Computed values

AuCoNbY (space group Amm2, no. 38) by DFT (r2SCAN) => density of states within about 0.2 eV of the Fermi level 0.464 states/eV per atom, mean Fermi velocity 3.836 10⁵ m/s
CNNbW (space group Pmm2, no. 25), -1.5% (010) biaxial strain by rev-vdW-DF2 => density of states within about 0.2 eV of the Fermi level 0.117 states/eV per atom, energy relative to the unstrained cell 12.36 meV/atom, mean in-plane stress, positive in tension -12.49 GPa
Mo3N4Ti (space group R-3m, no. 166) by optB88-vdW => density of states within about 0.2 eV of the Fermi level 0.557 states/eV per atom
Mo2NbSe4 (space group C2/m, no. 12), uniaxial strain ε = +2% along [001] by DFT (PBE) => density of states within about 0.2 eV of the Fermi level 0.595 states/eV per atom, energy relative to the unstrained cell 2.548 meV/atom, uniaxial stress, positive in tension 2.235 GPa
heazlewoodite (Ni3S2), +3% biaxial strain parallel to (0001), zero out-of-plane strain by DFT (PBE) => density of states within about 0.2 eV of the Fermi level 0.459 states/eV per atom, energy relative to the unstrained cell 21.77 meV/atom, mean in-plane stress, positive in tension 7.845 GPa
RbBiRu2O6 (space group P4/mmm) by DFT (r2SCAN) => density of states within about 0.2 eV of the Fermi level 0.438 states/eV per atom
Fe2Mn2Ni3Pd (space group P4mm, no. 99), uniaxial strain ε = -1.5% along [001] by DFT (PBEsol) => density of states within about 0.2 eV of the Fermi level 0.803 states/eV per atom, spin polarisation near the Fermi level -49.31 %, largest spin moment on one atom 3.453 μB, energy relative to the unstrained cell 0.794 meV/atom, uniaxial stress, positive in tension -1.460 GPa
CSiZr2 (space group Pmm2, no. 25) by DFT (LDA) (remark: doubtful) => density of states within about 0.2 eV of the Fermi level 0.351 states/eV per atom
ReS4W (space group P-6m2, no. 187), at 4 gigapascals by DFT (LDA) => density of states within about 0.2 eV of the Fermi level 0.521 states/eV per atom, largest spin moment on one atom 0.000 μB
FePt (space group Pm-3m) by rev-vdW-DF2 (remark: not the ground state) => density of states within about 0.2 eV of the Fermi level 1.390 states/eV per atom, mean Fermi velocity 3.048 10⁵ m/s, spin polarisation near the Fermi level -82.53 %, largest spin moment on one atom 2.959 μB; vs lab value: FePt (P4/mmm): ordered moment 2.8 μB (for Fe)
B2 TiRu (space group Pm-3m) by BLYP => density of states within about 0.2 eV of the Fermi level 0.293 states/eV per atom, mean Fermi velocity 6.159 10⁵ m/s
BiO6ScTi2 (space group R3, no. 146) by r2SCAN+rVV10 => density of states within about 0.2 eV of the Fermi level 0.281 states/eV per atom, spin polarisation near the Fermi level 97.76 %, largest spin moment on one atom 0.667 μB
sudburyite (PdSb) by LAK => density of states within about 0.2 eV of the Fermi level 0.434 states/eV per atom
B3In3Sc (space group R3m, no. 160) by DFT (PBE) => density of states within about 0.2 eV of the Fermi level 0.397 states/eV per atom
NiPdGe (space group P4/nmm), on the lattice of IrPdGe by DFT (LDA) => density of states within about 0.2 eV of the Fermi level 0.232 states/eV per atom
AlMoN2 (space group P-3m1, no. 164) by vdW-DF-C09 => density of states within about 0.2 eV of the Fermi level 0.285 states/eV per atom, mean Fermi velocity 6.466 10⁵ m/s
Ag5InSbSn (space group Pmm2, no. 25), -3% (001) biaxial strain by DFT (PBE) => density of states within about 0.2 eV of the Fermi level 0.311 states/eV per atom
Ge2TaZr (space group Pmm2, no. 25), uniaxial strain ε = -0.8% along [010] by DFT (PBEsol) => density of states within about 0.2 eV of the Fermi level 0.500 states/eV per atom, energy relative to the unstrained cell 0.667 meV/atom, uniaxial stress, positive in tension -1.612 GPa
AuGe2Hg2Pt (space group R-3m, no. 166) by RPBE => density of states within about 0.2 eV of the Fermi level 0.424 states/eV per atom
CdCuMg2O4 (space group Pmm2, no. 25), at 6 gigapascals by PBE+rVV10L => density of states within about 0.2 eV of the Fermi level 0.233 states/eV per atom
NbW (space group Cmmm, no. 65), lattice parameters set to VW values by WC => density of states within about 0.2 eV of the Fermi level 0.491 states/eV per atom, mean Fermi velocity 9.326 10⁵ m/s
HfN3TiV (space group P3m1, no. 156) by DFT (PBE) (remark: doubtful) => density of states within about 0.2 eV of the Fermi level 0.511 states/eV per atom
C3Si2Ta3Zr2 (space group R3m, no. 160) by DFT (PBE) => density of states within about 0.2 eV of the Fermi level 0.508 states/eV per atom
Zr2SSeTe2 (space group P3m1), +4.5% shear strain between [11-20] and [1-100] by DFT (LDA) => density of states within about 0.2 eV of the Fermi level 0.223 states/eV per atom, energy relative to the unstrained cell 5.800 meV/atom, shear stress 1.622 GPa